Task: estimate the SevenNet-0 (machine-learned potential) result for PdAuAgIn in #131.
Answer: volume 18.0 Å³ per atom

Task: estimate the DFT-r2SCAN result for BaLaTi2O5 in #123.
Answer: volume 13.5 Å³ per atom

Task: estimate the DFT-r2SCAN result for B4N2AsP in #6 (pressure: 3 GPa).
Answer: volume 9.0 Å³ per atom

As measured, RuAl (Pm-3m) has a volume of 13.39 Å³/atom (diffraction).
Q: What does DFT-r2SCAN give for CsCl-type ruthenium monoaluminide?
A: The volume is 13.3 Å³ per atom.

Q: What does DFT-r2SCAN give for SrMn2Sb2 in #164 (remark: not the ground state; doubtful: it relaxed to a cell whose proportions differ from the given one's by over 8%)?
A: The volume is 29.1 Å³ per atom.

Task: estimate the DFT (LDA) result for Ba2SbCl in #166.
Answer: volume 36.2 Å³ per atom

Task: estimate the r2SCAN+D3(BJ) result for InAlGa2TeSe3 in #8 (under biaxial strain of +1.6% in the (100) plane).
Answer: volume 28.1 Å³ per atom

Task: estimate the DFT-HSE06 result for K2SF4Cl2 in #87.
Answer: volume 22.1 Å³ per atom